Simulation summary

MS2 gives Mg3CdZn2Se6 (P3m1) (remark: doubtful: it includes the strain energy of another functional's geometry) a formation energy per atom of -0.97 eV/atom.

DFT (PBE) gives NiRhCo2 (R-3m) a formation energy per atom of 0.07 eV/atom.

DFT (PBE) predicts that VPt2Si3 (Pmc2_1) (remark: doubtful: it includes the strain energy of another functional's geometry) has a formation energy per atom of -0.60 eV/atom.

r2SCAN meta-GGA predicts that La2TiRuO6 (P4/mmm) (remark: doubtful: it includes the strain energy of another functional's geometry) has a formation energy per atom of -2.97 eV/atom.

DFT (PBEsol) gives Sc5InN6 (C2/m) a formation energy per atom of -1.70 eV/atom.

PET-OMAD-S (machine-learned potential) gives InSbSe2 (I4/mcm) a formation energy per atom of -0.10 eV/atom.

RPBE predicts that ZrTaC (R3m) has a formation energy per atom of -0.60 eV/atom.

DFT (PBE) gives TiNbO4 (Cmmm) (remark: doubtful: it includes the strain energy of another functional's geometry) a formation energy per atom of -2.76 eV/atom.

PBE+D3(BJ) gives GaSb (Fm-3m) (remark: doubtful: it includes the strain energy of another functional's geometry) a formation energy per atom of 0.02 eV/atom. When GaSb (F-43m) is measured, the formation enthalpy is -41.8 kJ/mol (298 K).

revPBE predicts that HfMoCN (R3m) (remark: doubtful: it includes the strain energy of another functional's geometry) has a formation energy per atom of -0.77 eV/atom.

PET-OMat-S (machine-learned potential) predicts that B20 CoGe (P2_13) has a formation energy per atom of -0.21 eV/atom.

DFT (PBEsol) gives ordered Sn0.6Si0.4 (Cm) a formation energy per atom of 0.10 eV/atom.

revPBE+D3 gives ordered In0.75Ga0.25Sb (P-43m) a formation energy per atom of -0.15 eV/atom.

DFT (PBEsol) predicts that AlB4N5 (R3m) has a formation energy per atom of -1.16 eV/atom.

r2SCAN+D3(BJ) predicts that WHfS4 (P-6m2) has a formation energy per atom of -1.24 eV/atom.

PBE+U predicts that SrCr3Fe4O12 (Im-3) has a formation energy per atom of -1.91 eV/atom.

LAK predicts that HfTaNb2N4 (R-3m) (remark: doubtful: it includes the strain energy of another functional's geometry) has a formation energy per atom of -1.18 eV/atom.

DFT (PBEsol) predicts that AuInTe2 (P3m1) has a formation energy per atom of -0.14 eV/atom.

DFT (PBEsol) gives Co2N3 (P-3m1) (remark: doubtful) a formation energy per atom of 0.36 eV/atom.

DFT-LDA gives InAlO3 (R32) a formation energy per atom of -2.56 eV/atom.

PBE+D3(BJ) predicts that TiSnS4 (C2/m) has a formation energy per atom of -0.89 eV/atom.

PET-MAD-S 1.6+D3(BJ) (machine-learned potential) gives YSc2Al2N5 (R3m) a formation energy per atom of -1.81 eV/atom.

DFT (PBEsol) gives CsNa2CuSe2 (P4mm) a formation energy per atom of -0.51 eV/atom.

PBE+U gives CaMn3Sn4O12 (Im-3) a formation energy per atom of -2.16 eV/atom.

RPBE gives Ti2Zr2MoC5 (R3m) (remark: doubtful: it includes the strain energy of another functional's geometry) a formation energy per atom of -0.67 eV/atom.

PET-OMat-S (machine-learned potential) predicts that PtCu2Al3 (Fmm2) has a formation energy per atom of -0.33 eV/atom.

r2SCAN meta-GGA predicts that berlinite (AlPO4) (P3121) has a formation energy per atom of -2.93 eV/atom. Experimentally, it has a formation enthalpy of -1734 kJ/mol (298.15 K, HF solution calorimetry of Juza et al.).

DFT (PBEsol) predicts that Zn2Ge2N3Cl3 (R3) has a formation energy per atom of -0.34 eV/atom.

optB88-vdW predicts that ordered Nb0.5Ta0.5MoS4 (Imm2) has a formation energy per atom of -1.17 eV/atom.

DFT (PBE) gives BaTiSe2H2 (Pmm2) a formation energy per atom of -0.85 eV/atom.

rev-vdW-DF2 gives In2Al4N5Sb (P3m1) a formation energy per atom of -0.88 eV/atom.

SevenNet-0 (machine-learned potential) gives MnCoNi4Al4 (P4mm) a formation energy per atom of -0.54 eV/atom.